First-principles data

Within r2SCAN meta-GGA, Co2Al5 in C2/m is found to have an average volume per atom of 13 Å³/atom. Experimentally, Co2Al5 (P63/mmc) has a volume of 13.67 Å³/atom (diffraction).
InSn in P-6m2 was studied in DFT (PBEsol), where its product of resistivity and electron mean free path in the ab plane equals 6.676 10⁻¹⁶ Ω m² and its ρ0λ along c equals 6.760 10⁻¹⁶ Ω m².
AgIn2PS2 in I-4m2 was studied in evGW0@r2SCAN, where its calculated direct band gap equals 1.050 eV.
Within HSE06 hybrid DFT, CoPdGe4 in R-3m is found to have a formation energy from the elements of -0.1 eV per atom.